DFT results

formula & space group & case & theory & remark & result & experiment \\
\hline
Ag1 Co1 & R$\bar{3}$m & +1.6% biaxial (0001) strain at constant perpendicular cell length & DFT (PBEsol) & doubtful & spin-orbit-induced magnetic anisotropy energy (positive for an easy axis) -0.095 meV per atom & - \\
As2 Mg2 O8 Sr1 & R$\bar{3}$ & - & mBEEF & doubtful: it includes the strain energy of another functional's geometry & ΔH$_f$ -2.4 eV per atom & - \\
Ni1 Pt1 Te10 & C2/m & +2% biaxial (001) strain at constant perpendicular cell length & DFT (PBEsol) & - & electronic DOS in a window of about ±0.4 eV centered on the Fermi energy 0.448 states/eV per atom; energy difference ΔE with respect to the unstrained lattice 8.452 meV per atom; average in-plane stress (σ$_{xx}$ + σ$_{yy}$)/2 (tensile > 0) 2.282 GPa & - \\
Co1 Ir4 Ru3 & Amm2 & uniaxially strained by +1.5% along [100] & MACE-MPA-0 (machine-learned potential) & - & energy difference ΔE with respect to the unstrained lattice 4.074 meV per atom; applied uniaxial stress (σ > 0 for tension) 6.284 GPa & - \\
Hf2 O8 Pb1 Zr1 & P$\bar{4}$2m & - & DFT (r2SCAN) & - & volume per atom 11 Å³/atom & - \\
NbW4Co5 & P4/mmm & - & DFT (r2SCAN) & - & electronic DOS in a window of about ±0.2 eV centered on the Fermi energy 1.221 states/eV per atom & - \\
Br3 I1 O4 Y4 & I4mm & - & rev-vdW-DF2 & - & ΔH$_f$ -3.2 eV per atom & - \\
CaZrO3 & Cmcm & - & WC & doubtful: it includes the strain energy of another functional's geometry & ΔH$_f$ -3.5 eV per atom & CaZrO3 (Pnma): formation enthalpy = -1776 kJ/mol (powder, 298.15 K, hydrofluoric acid solution calorimetry) \\